HSE06, on the structure from r2SCAN, of the electrons alone, at long wavelengths gives Na4CaP6O18 [C2/c, no. 15] a Δn (HSE06) of 0.019 and a refractive index n (HSE06) of 1.520. In experiments on Na4CaP6O18 (phase not stated), the refractive index is 1.564 (at 589 nm, middle principal value).

HSE06, on the structure from r2SCAN+rVV10, of the electrons alone, at long wavelengths predicts that SrZrN2 [R-3m] has a Δn (HSE06) of 0.201 and a refractive index n (HSE06) of 2.795.

HSE06, on the structure from r2SCAN, of the electrons alone, at long wavelengths gives ilmenite sodium antimonate a Δn (HSE06) of 0.197 and a refractive index n (HSE06) of 1.734. In the lab, it shows a size of the birefringence of 0.21 (at 589 nm, optically negative, rotary compensator) and a refractive index of 1.75 (powder, commercial grade, about 95% pure).

HSE06, on the structure from r2SCAN+rVV10, of the electrons alone, at long wavelengths predicts that CsSn2Cl5 [I4/mcm, no. 140] has a Δn (HSE06) of 0.227 and a refractive index n (HSE06) of 1.925.

HSE06, on the structure from r2SCAN, of the electrons alone, at long wavelengths gives strontium metatantalate [P-31m, no. 162] a Δn (HSE06) of 0.268 and a refractive index n (HSE06) of 1.890.